Computed values

Within r2SCAN, rhombohedral MgBa2B2O6 (R-3m) is found to have a Hill shear modulus of 29.42 GPa, a Hill-averaged Young's modulus of 80.40 GPa, an elastic tensor component C11 of 237.6 GPa, an elastic tensor component C12 of 109.5 GPa and an elastic tensor component C13 of 46.61 GPa. monoclinic Sn3MoS6Se2 (C2/m) was studied in PBEsol, where its mean density of states in a window of roughly ±0.4 eV centred on EF equals 0.514 states/eV per atom, its Hill shear modulus equals 21.11 GPa, its Hill-averaged Young's modulus equals 52.75 GPa, its VRH Poisson's ratio equals 0.250, its polycrystalline longitudinal sound velocity equals 3.652 km s⁻¹ and its speed of sound (shear waves, polycrystal) equals 2.109 km s⁻¹. cubic SnNiFe2 (F-43m) was studied in r2SCAN, where its mean density of states in a window of roughly ±0.2 eV centred on EF equals 0.412 states/eV per atom, its average band velocity magnitude at EF equals 5.369 10⁵ m/s, its spin polarisation near the Fermi level equals -17.64 % and its max. atomic spin moment ms equals 3.021 μB. cubic MoVTa2 (Fm-3m) was studied in PBEsol, where its mean density of states in a window of roughly ±0.2 eV centred on EF equals 1.244 states/eV per atom and its average band velocity magnitude at EF equals 5.030 10⁵ m/s. orthorhombic Hf2CN (Pmmn) was studied in PBEsol, where its mean density of states in a window of roughly ±0.2 eV centred on EF equals 0.191 states/eV per atom. orthorhombic scandium(III) telluride (Sc2Te3) (Immm) was studied in PET-OMAD-S (machine-learned potential), where its average volume per atom equals 28.7 A^3/atom. As measured, Sc2Te3 (Fddd) has a volume of 29.41 Å³/atom (298 K, diffraction). Within SCAN+rVV10, B7N4As3 (I-4m2) is found to have a calculated min. direct gap of 0.244 eV. monoclinic SnZnCu2O4 (C2/m) was studied in PET-MAD-S 1.6 (machine-learned potential), where its average volume per atom equals 12.5 A^3/atom. Within vdW-DF, triclinic Ba2Te2SeS (P1) (+2.4% biaxial strain in the (001) plane) is found to have an E_strained − E_unstrained of 6.176 meV per atom and an average in-plane normal stress (+ tensile, − compressive) of 1.005 GPa. Within HSE06, hexagonal SrLiP (P-6m2) (+1.2% biaxial strain in the (11-20) plane) is found to have an average volume per atom of 22.8 A^3/atom. orthorhombic AlAg4 (Immm) was studied in EAM (force field) (remark: without LO-TO splitting), where its highest-frequency Γ mode without LO–TO splitting equals 236 cm-1. orthorhombic AlFe2Sc2 (Immm) was studied in PBEsol, where its softest optical mode frequency at q = 0 (negative if unstable) equals 167.6 cm-1. rhombohedral Cs2FCl (R-3m) was studied in r2SCAN, where its softest optical mode frequency at q = 0 (negative if unstable) equals 49.85 cm-1. monoclinic La3Cs3Te5S (Cm) was studied in PBEsol, where its one-third of the trace of the high-frequency dielectric tensor equals 6.110 and its long-wavelength refractive index n∞ averaged over polarisation directions equals 2.472. trigonal Al3Ru2 (P-3m1) was studied in PBEsol, where its formation energy equals -0.42 eV per atom. Within optB88-vdW, AgZrSe2 (P-3m1) is found to have an average volume per atom of 21.9 A^3/atom.